{"formula": "GeSSe", "sg": "P3m1", "case": "under uniaxial strain of -1% in the [11-20] direction", "xc": "PBE+D3(BJ)", "average transverse strain [%]": 0.281}
{"formula": "zinc-blende cadmium monoxide", "xc": "DFT-PBE", "compression modulus [GPa]": 92, "experiment": "CdO (halite, Fm-3m): bulk modulus = 148 GPa (static compression)"}
{"formula": "Cu", "sg": "Fm-3m", "xc": "DFT (LDA)", "elastic modulus C44 [GPa]": 99.84, "experiment": "C44 = 75.7 GPa (fcc)"}
{"formula": "RhCo11", "sg": "Pmm2", "case": "+1.5% biaxial strain in the (100) plane", "xc": "DFT-PBEsol", "longest center-to-vertex distance in the Rh coordination polyhedron [Å]": 2.550, "lattice strain Δd/d0 of the (100) planes [%]": -1.131}
{"formula": "ZrWGe₄", "sg": "P2", "case": "(001) biaxial strain, ε = +1.5%", "xc": "DFT-PBE", "lattice parameter along the a axis [Å]": 6.974, "cell length b [Å]": 5.102, "lattice constant c [Å]": 8.660, "density ρ [g/cm^3]": 9.144, "average nearest-neighbor distance [Å]": 2.698, "shortest bond length from W to its first coordination sphere [Å]": 2.684}
{"formula": "rock-salt scandium(III) nitride", "sg": "Fm-3m", "case": "+3% equibiaxial strain in (001), other strain components zero", "xc": "DFT (LDA)", "strain energy [meV atom⁻¹]": 30.60, "⟨σ∥⟩ (tension positive) [GPa]": 13.89}
{"formula": "Sr₂TiMnO₆", "sg": "P4/mmm", "case": "P = 12 GPa", "xc": "DFT-HSE06", "remark": "not the ground state", "magnetization M [μB per atom]": 0.30}
{"formula": "ordered AlAs₀.₂₅Sb₀.₇₅", "sg": "I-42m", "xc": "SCAN", "cell volume per atom [A^3/atom]": 27.6}
{"formula": "rock-salt SrS", "sg": "Fm-3m", "case": "+3.6% biaxial strain in the (110) plane", "xc": "PET-MAD-S 1.6 (machine-learned potential)", "cell volume per atom [A^3/atom]": 29.0, "experiment": "unstrained SrS (Fm-3m): volume = 27.27 Å³/atom (diffraction)"}
{"formula": "Na2TeO", "sg": "P31m", "xc": "DFT-PBE", "density ρ [g/cm^3]": 3.266, "average nearest-neighbor distance [Å]": 2.170, "lattice parameter along the a axis [Å]": 8.043, "lattice constant c [Å]": 5.162, "Te-site bond distance averaged over the first neighbor shell [Å]": 2.022}
{"formula": "ordered Rb₀.₅Li₀.₅TaO₃", "sg": "R32", "case": "lattice fixed to that of KLiTa₂O₆", "xc": "HSE06@PBE", "calculated band gap Eg [eV]": 4.27}
{"formula": "VPd₃", "sg": "I4/mmm", "xc": "DFT-PBEsol", "magnetization M [μB per atom]": 0.23}
{"formula": "InBP₂", "sg": "R3m", "xc": "DFT (LDA)", "remark": "doubtful", "density of states within about 0.2 eV of the Fermi energy [states/eV per atom]": 0.108}
{"formula": "zinc silicon nitride", "sg": "R3m", "case": "(0001) biaxial strain, ε = -2.4%", "xc": "DFT (LDA)", "strain energy [meV atom⁻¹]": 16.32, "⟨σ∥⟩ (tension positive) [GPa]": -11.03}
{"formula": "SrHg₂", "sg": "P6/mmm", "xc": "DFT-r2SCAN", "remark": "doubtful", "avg. Fermi velocity vF [10⁵ m/s]": 5.546}
{"formula": "ReNBr", "sg": "P-6m2", "xc": "MACE-MPA-0 (machine-learned potential)", "remark": "doubtful: it includes the strain energy of another functional's geometry", "formation energy from the elements [eV atom⁻¹]": 0.76}